As measured, RbF (Fm-3m) has a C44 of 9.6 GPa (rocksalt, low-temperature limit). Calculations on rock salt rubidium fluoride [#225] with vdW-DF2 yield a C33 of 63.1 GPa, a C44 of 10.3 GPa and a C66 of 10.3 GPa.
With OFR2, we obtain for pyrite-type RhSe2 [Pa-3] a ΔH_f of -0.46 eV/atom.
Experimentally, Rb3Sb2Br9 (P-3m1) has an optical gap of 2.48 eV. Calculations on trigonal Rb3Sb2Br9 [#164] (lattice parameters and atomic positions from r2SCAN+rVV10) with TASK yield a calculated minimum direct energy gap of 2.53 eV.
With LDA, we obtain for orthorhombic KAg11V4O16 [#61] a calculated minimum direct energy gap of 0.75 eV.
In experiments on ZnSiP2 (I-42d), the refractive index is 3.06 (at 900 nm, in the basal plane, 300 K) and the size of the birefringence is 0.007 (at 2066 nm, 300 K). With r2SCAN+D3, we obtain for chalcopyrite zinc silicon phosphide [#122] (remark: of the electrons alone, at long wavelengths) an index of refraction of 3.08 and a birefringence of 0.0142.
As measured, CoPt3 (Pm-3m) has a C44 of 102 GPa (L12 ordered (Cu3Au type), single crystal, 300 K, inelastic neutron scattering). Calculations on L12 CoPt3 with vdW-DF2 yield a C33 of 214 GPa, a C44 of 68.0 GPa and a C66 of 68.0 GPa.
Calculations on tetragonal Sr2CuO2Br2 [#139] with revPBE+D3 yield a net spin moment of 0.00 μB/atom.
In experiments on Cu2NiSn (Fm-3m), a = 5.92 Å (Cu2AlMn type (L21)). Calculations on cubic Cu2NiSn [#225] with LAK yield a unit-cell parameter a of 6.125 Å.
Experiment gives CsBi4Te6 (C2/m) a band gap of 0.1 eV (powder, 295 K, infrared diffuse reflectance). With PBE0, we obtain for CsBi4Te6 [C2/m] a calculated E_g of 1.38 eV.
Measurements on K4Nb6O17 (Pna21) find a volume of 15.55 Å³/atom (diffraction). With optB88-vdW, we obtain for orthorhombic tetrapotassium hexaniobate [#33] a volume of 15.6 Å^3/atom.
With HSEsol, we obtain for A15 Cr3Ga [Pm-3n] a spin moment of chromium of 3.35 Bohr magnetons.
Measurements on GdFe3(BO3)4 (R32) find a volume of 9.87 Å³/atom (297 K, diffraction). Calculations on rhombohedral gadolinium iron borate [#155] with BEEF-vdW yield a volume of 10.4 Å^3/atom.
Measurements on LaNi (Cmcm) find a formation enthalpy of -49.6 kJ/mol, or -0.257 eV/atom (CrB type). Calculations on LaNi [Cmcm] with GGA-PBEsol yield a ΔH_f of -0.29 eV/atom.
With revPBE, we obtain for Ti2InC [P63/mmc] a shear modulus (isotropic average) of 93.9 GPa, an isotropic Young's modulus of 224 GPa, an isotropic transverse contraction ratio of 0.192, a C11 of 273 GPa, a C12 of 62.3 GPa and a C13 of 48.2 GPa.
With HSE, we obtain for orthorhombic NaB15 [#74] a calculated minimum direct energy gap of 0.49 eV.
Calculations on CdI2-type iron(II) iodide with B3LYP (remark: it relaxed far from the starting structure) yield a calculated minimum direct energy gap of 3.12 eV.
As measured, Ti5Ge3 (P63/mcm) has a formation enthalpy of -558.4 kJ/mol (powder, 298 K, Knudsen effusion mass spectrometry). Calculations on hexagonal Ti5Ge3 [#193] with RPBE yield a ΔH_f of -0.67 eV/atom.
With HSE06+D3, we obtain for LiYF4 [I41/a] a ΔH_f of -3.98 eV/atom.
As measured, CdF2 (Fm-3m) has a volume of 13.03 Å³/atom (diffraction). Calculations on fluorite cadmium fluoride with revTPSS yield a volume of 13.3 Å^3/atom.
Experiment gives FeB (Pnma) a saturation moment per atom of 0.56 μB (FeB type, bulk magnetic measurements). Calculations on β-iron monoboride [#62] with r2SCAN+rVV10 (remark: in its own antiferromagnetic order) yield a net spin moment of 0.00 μB/atom.
With r²SCAN, we obtain for L21 Ni2VGa a ΔH_f of -0.30 eV/atom.
When HfPd3 (P63/mmc) is measured, the formation enthalpy is -354 kJ/mol (powder, direct synthesis calorimetry). Calculations on Ni3Ti-type HfPd3 with SCAN yield a ΔH_f of -0.92 eV/atom.
In experiments on GdSi (Pnma), a = 7.973, b = 3.858, c = 5.753 Å (diffraction, on the paper's own axes). With BLYP, we obtain for orthorhombic gadolinium monosilicide [#62] a unit-cell parameter a of 8.169 Å, a unit-cell edge length b of 3.922 Å and a lattice parameter c of 5.848 Å.
With r²SCAN, we obtain for scheelite-type lead tungstate a crystal cohesive energy of 5.78 eV/atom.
Measurements on MnPtSn (F-43m) find a = 6.263 Å (diffraction). With rev-vdW-DF2, we obtain for half-Heusler MnPtSn [#216] a unit-cell parameter a of 6.174 Å.
Calculations on RhAs3 [Im-3] with PBE+D3 yield a ΔH_f of -0.43 eV/atom.
In the lab, RbPSe6 (Pca21) shows a volume of 28.92 Å³/atom (293 K, diffraction). With PBE0, we obtain for orthorhombic RbPSe6 [#29] a volume of 31.7 Å^3/atom.
With SCAN, we obtain for A15 Mo3Si [Pm-3n] a bulk modulus K of 266 GPa.
With rVV10, we obtain for chalcopyrite zinc germanium arsenide a shear modulus (isotropic average) of 34.8 GPa, an isotropic Young's modulus of 86.8 GPa, an isotropic transverse contraction ratio of 0.247, a C11 of 88.8 GPa, a C12 of 41.4 GPa and a C13 of 41.8 GPa.
With MS2, we obtain for monoclinic InSb2Se4Br [#12] a ΔH_f of -0.41 eV/atom.
With RPBE, we obtain for cubic silver molybdate [#227] an optical permittivity ε_opt of 4.63.
Measurements on YbTe (Fm-3m) find a volume of 32.31 Å³/atom (diffraction). With optB86b-vdW, we obtain for rock salt ytterbium telluride a volume of 30.1 Å^3/atom.